Computed values

Calculations on BaCo2Si2 in I4/mmm with PBE yield a formation energy of -0.48 eV per atom.
Calculations on Cs2YbCl4 in I4/mmm, No. 139 with r2SCAN+rVV10 yield a formation energy of -2.53 eV per atom.
Calculations on Ag2CdCl4 in Imma with r2SCAN+rVV10 yield a formation energy of -0.97 eV per atom.
Calculations on Cd2SnF6 in P-31m, No. 162 with r2SCAN+rVV10 yield a formation energy of -2.39 eV per atom.
With r2SCAN, we obtain for Zn4Si2O7(OH)2·H2O in Imm2, No. 44 a formation energy of -1.88 eV per atom. Experimentally, it has a formation enthalpy of -3865 kJ/mol for Zn4Si2H4O10 (298.15 K, melt solution calorimetry).
Calculations on LS2 in Ccc2, No. 37 with r2SCAN+rVV10 yield a formation energy of -2.86 eV per atom. Experimentally, it has a formation enthalpy of -2.903 eV/atom (298 K, crystalline, from the elements).
Calculations on ZnGeP2S6 in P-31c, No. 163 with r2SCAN yield a formation energy of -0.38 eV per atom.
With r2SCAN, we obtain for Pd2MnSn in Fm-3m a formation energy of -0.53 eV per atom.